Calculated properties

At the r2SCAN meta-GGA level, orthoferrite TbFeO3 shows a formation energy of -2.83 eV per atom. In the lab, TbFeO3 (Pnma) shows a formation enthalpy of -1384 kJ/mol (compiled experimental thermochemistry). According to r2SCAN meta-GGA, Cu3AsSe4 (space group Pmn21) has a formation energy of -0.19 eV per atom. Experiment gives Cu3AsSe4 (I-42m) a formation enthalpy of -150 kJ/mol (at 298 K, by electromotive force measurements). At the r2SCAN+rVV10 level, Ca5Sb3Cl (space group P6_3/mcm) shows a formation energy of -1.55 eV per atom. According to r2SCAN meta-GGA, half-Heusler ZrIrAs (space group F-43m) has a formation energy of -1.06 eV per atom. At the r2SCAN meta-GGA level, SrGaAsO (space group P63mc) shows a formation energy of -1.80 eV per atom. At the r2SCAN meta-GGA level, barium titanium oxide (Ba3Ti3O8) (space group C2/m) shows a formation energy of -3.24 eV per atom. According to r2SCAN+rVV10, tin sulfide (Sn3S4) (space group C2/m) has a formation energy of -0.47 eV per atom. At the r2SCAN meta-GGA level, KReO4 (space group I41/a) shows a formation energy of -2.05 eV per atom. Experimentally, it has a formation enthalpy of -1104 kJ/mol (298.15 K). According to r2SCAN meta-GGA, Sc6GeS4 (space group Cmcm) has a formation energy of -1.75 eV per atom. At the r2SCAN+U level, CaLaCrTiO6 (space group Pc) shows a formation energy of -3.33 eV per atom. At the r2SCAN meta-GGA level, scandium titanium oxide (Sc3TiO6) (space group Ia-3) shows a formation energy of -3.67 eV per atom. According to r2SCAN+rVV10, CaAuAs (space group P63/mmc) has a formation energy of -0.98 eV per atom. At the r2SCAN meta-GGA level, C14 ZrFe2 (space group P63/mmc) shows a formation energy of -0.20 eV per atom. In the lab, ZrFe2 (Fd-3m) shows a formation enthalpy of -75 kJ/mol, or -0.26 eV/atom. At the r2SCAN+rVV10 level, neodymium telluride (NdTe2) (space group P4/nmm) shows a formation energy of -1.49 eV per atom. At the r2SCAN meta-GGA level, tetragonal spinel CuMn2O4 shows a formation energy of -1.71 eV per atom. At the r2SCAN+rVV10 level, Ag2ZnSiO4 (space group Pc) shows a formation energy of -1.63 eV per atom.